Computed values

Crystal; Space group; experimental value; Functional; Result
FrPaO3; Fd-3m; -; DFT-r2SCAN; theoretical minimum direct band gap 2.98 eV
rhombohedral AlSiSe; No. 166; -; DFT-HSE06; theoretical minimum direct band gap 2.43 eV
monoclinic YAl₃O₆; No. 12; -; DFT-HSE06; "theoretical minimum direct band gap 6.78 eV; theoretical E_gap with SO coupling 6.73 eV"
Fe7Ga4Al20; Pm-3; -; DFT-PBEsol; theoretical minimum direct band gap 0.49 eV
trigonal ScCuZnAsP; No. 156; -; DFT-HSE06; theoretical minimum direct band gap 0.96 eV
orthorhombic CuGe₂O₅; No. 51; -; DFT-HSE06; theoretical minimum direct band gap 4.17 eV
Ag2O3; Fdd2; -; DFT-HSE06; theoretical minimum direct band gap 1.96 eV
rhombohedral Os₄Ge₃Si; No. 146; -; DFT-r2SCAN; theoretical minimum direct band gap 0.50 eV
Mg5ZnSb4; I212121; -; DFT-HSE06; theoretical minimum direct band gap 1.50 eV
3R-molybdenum ditelluride; -; MoTe2 (P63/mmc): smallest direct gap 1.06 eV (roughly, as the A exciton's energy, at an unstated temperature, by spectroscopic ellipsometry, on exfoliated multilayer flakes); DFT-HSE06; theoretical minimum direct band gap 1.48 eV
monoclinic Sr₄Be₂GeSi₃O₁₄; No. 8; -; DFT-HSE06; theoretical minimum direct band gap 6.52 eV
hexagonal GaGeAsS; No. 187; -; DFT-HSE06; theoretical minimum direct band gap 1.36 eV
monoclinic Ga₃AlN₄; No. 6; "Al0.25Ga0.75N (alloy): optical gap 4.2 eV (film, nanostructure, 10 K, approximate absorption edge, waveguide layer in GaN quantum dot heterostructure, photoluminescence excitation); Ga3AlN4 (alloy, P63mc): band gap 3.95 eV (film, 106 nm, 300 K, spectroscopic ellipsometry)"; DFT-HSE06; "theoretical minimum direct band gap 3.73 eV; theoretical E_gap with SO coupling 3.73 eV; mass density 5.45 g/cc; E_hull (compound itself excluded from the hull) 4 meV atom⁻¹"
Cu2ZnTiTe4; I-42m; -; HSE06+D3; "theoretical minimum direct band gap 1.34 eV; theoretical E_gap with SO coupling 0.98 eV; mass density 5.91 g/cc; E_hull (compound itself excluded from the hull) 190 meV atom⁻¹"
chalcopyrite BeSiN2; I-42d; -; DFT-HSE06; theoretical minimum direct band gap 4.87 eV
monoclinic LaNbO₄ (lanthanum niobate); No. 13; LaNbO4 (monoclinic fergusonite, C2/c): band gap 4.35 eV (powder, UV-vis diffuse reflectance); DFT-HSE06; theoretical minimum direct band gap 5.22 eV
orthorhombic CsSnBi; No. 20; -; DFT-HSE06; "theoretical minimum direct band gap 1.62 eV; theoretical E_gap with SO coupling 1.42 eV"
monoclinic Cs₂ICl₅; No. 11; -; DFT-r2SCAN; "theoretical minimum direct band gap 2.50 eV; theoretical E_gap with SO coupling 2.29 eV"
monoclinic CAsOF₇; No. 8; -; DFT-HSE06; theoretical minimum direct band gap 7.41 eV
tetragonal CuZnAuGeTe₄; No. 82; -; HSE06+D3; "theoretical minimum direct band gap 0.79 eV; mass density 6.94 g/cc; E_hull (compound itself excluded from the hull) 27 meV atom⁻¹"
Y2Ti2O7; P-1; -; DFT-r2SCAN; theoretical minimum direct band gap 3.51 eV
cubic SrTiO3; Pm-3m; smallest direct gap 3.74 eV (photoelectrolysis quantum efficiency); DFT-HSE06; theoretical minimum direct band gap 3.71 eV
orthorhombic InSe (indium monoselenide); No. 61; InSe (rhombohedral, R3m): smallest direct gap 1.35 eV; DFT-HSE06; theoretical minimum direct band gap 2.00 eV
GeTeO4; P21/m; -; DFT-HSE06; "theoretical minimum direct band gap 5.06 eV; theoretical E_gap with SO coupling 4.72 eV"